Computed values

BLYP gives rock-salt potassium bromide [Fm$\bar{3}$m] (remark: without LO-TO splitting) an ω$_{max}$(Γ) of 92 cm^-1. Experimentally, KBr (Fm-3m) has a highest zone-centre phonon of 115 cm⁻¹ (film, far-infrared transmission).
GGA-PBEsol predicts that MnWO4 [P2/c] (remark: without LO-TO splitting) has an ω$_{max}$(Γ) of 779 cm^-1. When MnWO4 (P2/c) is measured, the highest zone-centre phonon is 885 cm⁻¹ (Raman scattering).
PET-OMAD, harmonic, on a structure that the potential relaxed and DFT didn't gives tetragonal strontium molybdate (remark: without LO-TO splitting) an ω$_{max}$(Γ) of 872 cm^-1. Experimentally, it has a highest zone-centre phonon of 886 cm⁻¹ (powder, FT-Raman).
GGA-PBE gives spinel cadmium chromite (remark: without LO-TO splitting) an ω$_{max}$(Γ) of 643 cm^-1. Measurements on it find a highest zone-centre phonon of 647 cm⁻¹ (cubic spinel, single crystal, 290 K, Raman scattering).
PET-OMAD, harmonic, on a structure that the potential relaxed and DFT didn't gives skutterudite cobalt triarsenide (remark: without LO-TO splitting) an ω$_{max}$(Γ) of 321 cm^-1.
r²SCAN predicts that galena (PbS) [Fm-3m] (remark: without LO-TO splitting) has an ω$_{max}$(Γ) of 41 cm^-1. In experiments on it, the highest zone-centre phonon is 65.04 cm⁻¹ (300 K, zone-centre TO phonon).
rVV10 predicts that gallium antimonide (GaSb) (remark: without LO-TO splitting) has an ω$_{max}$(Γ) of 205 cm^-1. Measurements on it find a highest zone-centre phonon of 225.6 cm⁻¹ (zinc blende, Raman scattering).
B3LYP gives rock-salt strontium selenide [Fm$\bar{3}$m] (remark: without LO-TO splitting) an ω$_{max}$(Γ) of 124 cm^-1. Experimentally, SrSe (Fm-3m) has a zone-centre TO phonon of 141 cm⁻¹.
GGA-PBEsol predicts that B1 silver bromide (remark: without LO-TO splitting) has an ω$_{max}$(Γ) of 86 cm^-1. Experiment gives it a highest zone-centre phonon of 85 cm⁻¹ (25 K, far-infrared reflection).
r²SCAN0 gives perovskite yttrium orthoferrite (remark: without LO-TO splitting) an ω$_{max}$(Γ) of 698 cm^-1.
B3LYP predicts that fluorite-type strontium chloride (remark: without LO-TO splitting) has an ω$_{max}$(Γ) of 173 cm^-1.
revPBE predicts that KTaO3 [Pm-3m] (remark: without LO-TO splitting) has an ω$_{max}$(Γ) of 487 cm^-1. Experiment gives it a highest zone-centre phonon of 838 cm⁻¹ (cubic perovskite, 295 K, infrared reflectance).
optB88-vdW gives rutile magnesium fluoride (remark: without LO-TO splitting) an ω$_{max}$(Γ) of 505 cm^-1. Measurements on it find a highest zone-centre phonon of 515 cm⁻¹ (polarized Raman scattering at room temperature).
MS2 gives Nb3Br8 [R-3m] (remark: without LO-TO splitting) an ω$_{max}$(Γ) of 307 cm^-1. When it is measured, the highest zone-centre phonon is 310 cm⁻¹ (300 K, polarized Raman scattering).
PBE0 predicts that sulvanite Cu$_{3}$S$_{4}$V (remark: without LO-TO splitting) has an ω$_{max}$(Γ) of 465 cm^-1.
PET-OMAD, harmonic, on a structure that the potential relaxed and DFT didn't predicts that sodium iodide (NaI) [Fm$\bar{3}$m] (remark: without LO-TO splitting) has an ω$_{max}$(Γ) of 114 cm^-1. Experiment gives NaI (Fm-3m) a highest zone-centre phonon of 115 cm⁻¹ (film, far-infrared transmission).
BLYP predicts that cubic cesium sodium iron chloride (remark: without LO-TO splitting) has an ω$_{max}$(Γ) of 250 cm^-1. Experimentally, it has a highest zone-centre phonon of 299.7 cm⁻¹ (single crystal, 110 K, polarised Raman scattering).
r²SCAN+D4 predicts that B1 lead telluride (remark: without LO-TO splitting) has an ω$_{max}$(Γ) of 27 cm^-1. When it is measured, the highest zone-centre phonon is 18 cm⁻¹ (rock salt, 5 K, optical spectroscopy).
BEEF-vdW gives nine-layer rhombohedral barium ruthenate (remark: without LO-TO splitting) an ω$_{max}$(Γ) of 606 cm^-1. In the lab, it shows a highest zone-centre phonon of 625 cm⁻¹ (9-layer polytype, single crystal, 300 K, Raman scattering).
revTPSS predicts that wurtzite beryllium oxide [P6$_{3}$mc] (remark: without LO-TO splitting) has an ω$_{max}$(Γ) of 868 cm^-1. In experiments on it, the highest zone-centre phonon is 1097 cm⁻¹ (bromellite, Raman).
RPBE predicts that 2H-WSe2 [P63/mmc] (remark: it relaxed far from the starting structure; without LO-TO splitting) has an ω$_{max}$(Γ) of 294 cm^-1. Experiment gives WSe2 (P63/mmc) a highest zone-centre phonon of 310 cm⁻¹ (resonant Raman scattering).
r²SCAN-L gives rock-salt ytterbium monosulfide [Fm$\bar{3}$m] (remark: without LO-TO splitting) an ω$_{max}$(Γ) of 222 cm^-1. In the lab, it shows a zone-centre TO phonon of 203 cm⁻¹ (77 K, IR).
rev-vdW-DF2 gives orthorhombic cesium sulfate (remark: without LO-TO splitting) an ω$_{max}$(Γ) of 1083 cm^-1.
rVV10 predicts that alpha-tin [Fd$\bar{3}$m] (remark: without LO-TO splitting) has an ω$_{max}$(Γ) of 170 cm^-1. Experimentally, Sn (diamond cubic (alpha-Sn), Fd-3m) has a highest zone-centre phonon of 198 cm⁻¹ (film, 300 K, Raman spectroscopy).
rVV10 predicts that xenotime erbium phosphate (remark: without LO-TO splitting) has an ω$_{max}$(Γ) of 998 cm^-1. When it is measured, the highest zone-centre phonon is 1060 cm⁻¹ (single crystal, 295 K, polarised Raman scattering).
DFT-LDA gives AlB2-type magnesium diboride (remark: without LO-TO splitting) an ω$_{max}$(Γ) of 708 cm^-1.
r²SCAN+D4 gives potassium chloride (KCl) (remark: without LO-TO splitting) an ω$_{max}$(Γ) of 149 cm^-1. When it is measured, the highest zone-centre phonon is 145.4 cm⁻¹.
r²SCANh predicts that rubidium hexafluorozirconate (Rb$_{2}$ZrF$_{6}$) [P$\bar{3}$m1] (remark: without LO-TO splitting) has an ω$_{max}$(Γ) of 585 cm^-1.
revPBE gives wurtzite cadmium sulfide (remark: without LO-TO splitting) an ω$_{max}$(Γ) of 271 cm^-1. Experimentally, CdS (F-43m) has a highest zone-centre phonon of 246 cm⁻¹ (film, 4.1 nm, 100 K, in situ resonant Raman).
r²SCAN0 predicts that aluminum nitride (AlN) [F$\bar{4}$3m] (remark: without LO-TO splitting) has an ω$_{max}$(Γ) of 680 cm^-1. Experiment gives AlN (F-43m) a highest zone-centre phonon of 646 cm⁻¹ (film, infrared spectroscopic ellipsometry).
rev-vdW-DF2 predicts that germanium (Ge) (remark: without LO-TO splitting) has an ω$_{max}$(Γ) of 277 cm^-1. Measurements on Ge (Fd-3m) find a highest zone-centre phonon of 300.7 cm⁻¹ (diamond, single crystal, 298 K, Raman scattering).
vdW-DF-cx predicts that monoclinic magnesium tungstate (remark: without LO-TO splitting) has an ω$_{max}$(Γ) of 901 cm^-1. In the lab, it shows a highest zone-centre phonon of 916.8 cm⁻¹ (wolframite, 298 K, highest Raman-active mode, Ag; infrared modes not listed, Raman spectroscopy).